DFT results

| compound | symmetry | case | theory | result | measured |
|---|---|---|---|---|---|
| RbCuSe | No. 129 | - | r2SCAN meta-GGA | volume per atom 24.8 Å^3/atom | - |
| Ag44O15 | No. 10 | - | r2SCAN meta-GGA | calculated VBM–CBM gap 0.00 eV | - |
| Lu2ScOsC4 | No. 71 | - | BEEF-vdW | volume per atom 12.6 Å^3/atom | - |
| PbBiO2I | No. 63 | - | DD-r²SCANH with spin-orbit coupling | calculated VBM–CBM gap 2.96 eV | PbBiO2I (alloy, I4/mmm): band gap 2.34 eV (optical absorption) |
| AgHg2GaTe4 | No. 31 | - | HSE06+D3 | heat of formation -0.25 eV atom⁻¹ | - |
| MgGeTe2 | No. 166 | - | r²SCAN+rVV10 | static dielectric constant 183.2 | - |
| Lu3Ru3GeAs2 | No. 189 | - | r2SCAN meta-GGA | volume per atom 17.3 Å^3/atom | - |
| Li3AuTe2 | No. 72 | - | HSE06 hybrid DFT | calculated VBM–CBM gap 2.60 eV | - |
| RbCdScTe3 | Cmcm | - | HSE06 hybrid DFT | calculated VBM–CBM gap 1.85 eV | - |
| Li2BeGeO4 | No. 31 | temperature: 300 | Boltzmann equation in PET-MAD, on a structure that the potential relaxed and DFT didn't | mean LTC at room temperature (phonon Boltzmann equation, machine-learned force field) 27.40 W/mK; lattice thermal conductivity (LTC) along the highest-LTC direction, MLFF-based BTE, 300 K 34.12 W/mK; LTC in the most thermally resistive direction at room temperature from the phonon Boltzmann equation with MLIP force constants 17.3 W/mK; highest-to-lowest directional ratio of lattice thermal conductivity κ_l at room temperature obtained by solving the BTE with a machine learning potential (MLP) 1.97; MLIP-BTE average κ_lat at room temperature with no isotope scattering 29.23 W/mK; mean frequency-normalised phonon linewidth at room temperature from MLIP-based Boltzmann transport 0.6 % | - |
| ScZrPt2 | No. 225 | compare: mixture | LDA against the same mixture | ΔE_LDA vs. competing-phase mixture 101 meV per atom | - |
| AgScS2 | No. 60 | - | r²SCAN+rVV10 | volume per atom 18.8 Å^3/atom | - |
| ZnCN2 | No. 152 | - | HSE06 hybrid DFT | calculated VBM–CBM gap 4.63 eV | ZnCN2 (I-42d): band gap 4.32 eV (indirect gap) |
| TaC2O4 | No. 69 | - | r2SCAN meta-GGA | electronic part of the relative permittivity (ε_el) 3.89 | - |
| ZnGeO3 ilmenite | - | - | r2SCAN meta-GGA | mass density 6.26 g/cm³; decomposition energy ΔE_d (compound minus competing phases) 10 meV per atom; cohesive energy (E_coh) 4.53 eV atom⁻¹ | - |
| CsIn(CO3)2 | C2/c | - | r2SCAN meta-GGA | volume per atom 14.3 Å^3/atom | - |
| ZrTc2 | No. 227 | - | isotropic Eliashberg theory in PBEsol | isotropic Eliashberg T_c 19.1 K | ZrTc2 (C14, P63/mmc): superconducting temperature 7.6 K |
| HfS3 | No. 11 | - | r²SCAN+D3 | calculated direct band gap 1.51 eV | HfS3 (monoclinic ZrSe3-type, P21/m): smallest direct gap 2.3 eV (nanostructure, UV-vis-NIR absorption) |
| LuYCBr2 | No. 156 | temperature: 300, bands: hse06, carriers: electrons, doping: 19 | derived from HSE06+D3 and from r²SCAN's bands fitted to HSE06's (with spin-orbit coupling) | calculated band gap including spin-orbit coupling 1.47 eV | - |
| Zr2BrCl | No. 160 | temperature: 900, doping: 20 | a constant relaxation time in r²SCAN with spin-orbit coupling | CRTA Seebeck coefficient α at an n-type carrier density of 10²⁰ cm⁻³ and 900 K -52 μV K⁻¹; p-type Seebeck coefficient S (CRTA, p = 10²⁰ cm⁻³, T = 900 K) -28 μV K⁻¹ | - |
| AlGeS3 | No. 148 | - | r²SCAN+rVV10 | mass density 3.28 g/cm³; decomposition energy ΔE_d (compound minus competing phases) 44 meV per atom; cohesive energy (E_coh) 4.17 eV atom⁻¹ | - |
| GaSnBr3 | No. 148 | - | HSE06 hybrid DFT | calculated VBM–CBM gap 2.41 eV | - |
| Cu3InCl6 | P31m | - | rev-vdW-DF2 | heat of formation -0.77 eV atom⁻¹ | - |
| demicheleite-(I) (BiSI) | No. 62 | - | r²SCAN+rVV10 | heat of formation -0.45 eV atom⁻¹ | formation enthalpy -116.3 kJ/mol, or -0.4018 eV/atom (powder, 298 K, decomposition pressure measurements) |
| Th2O2SeS | No. 129 | temperature: 300 | r2SCAN meta-GGA | max. principal κ_L (300 K, BTE, r2SCAN) 8.36 W/mK; lattice thermal conductivity along the least conductive direction at room temperature (r2SCAN) 3.43 W/mK; maximum-to-minimum directional phonon thermal conductivity ratio at room temperature from the r²SCAN functional 2.4; isotopically pure average lattice thermal conductivity at room temperature (r2SCAN, BTE) 6.79 W/mK; r2SCAN average phonon linewidth-to-frequency ratio at room temperature 1.4 %; coherence fraction κ_C/(κ_P + κ_C) at room temperature from r2SCAN BTE calculations 2 % | - |
| CaThAu2Sb2 | P-6m2 | - | r2SCAN meta-GGA | mass density 9.37 g/cm³; cohesive energy (E_coh) 4.23 eV atom⁻¹; D(E_F) 0.124 per eV per atom | - |
| Cu2GaBSe4 | No. 82 | - | HSE06 hybrid DFT | volume per atom 19.5 Å^3/atom | - |
| Cs2AlBS4 | C2 | - | DD-r²SCANH with spin-orbit coupling | bandgap difference (lowest direct − fundamental, DD-r2SCANH) 0.32 eV | - |
| NaAgNb2O6 | R3 | - | r2SCAN meta-GGA | volume per atom 12.1 Å^3/atom | - |
| Sr2PtTiO6 | No. 87 | - | HSE06 hybrid DFT | calculated VBM–CBM gap 2.58 eV | - |
| MgS2 | No. 205 | temperature: 300, doping: 20 | a constant relaxation time in r²SCAN | CRTA Seebeck coefficient α at an n-type carrier density of 10²⁰ cm⁻³ and 300 K -274 μV K⁻¹; p-type Seebeck coefficient S (CRTA, p = 10²⁰ cm⁻³, T = 300 K) 261 μV K⁻¹ | - |
| Au2TlPb | P-6m2 | - | DFT (PBEsol) | calculated VBM–CBM gap 0.00 eV | - |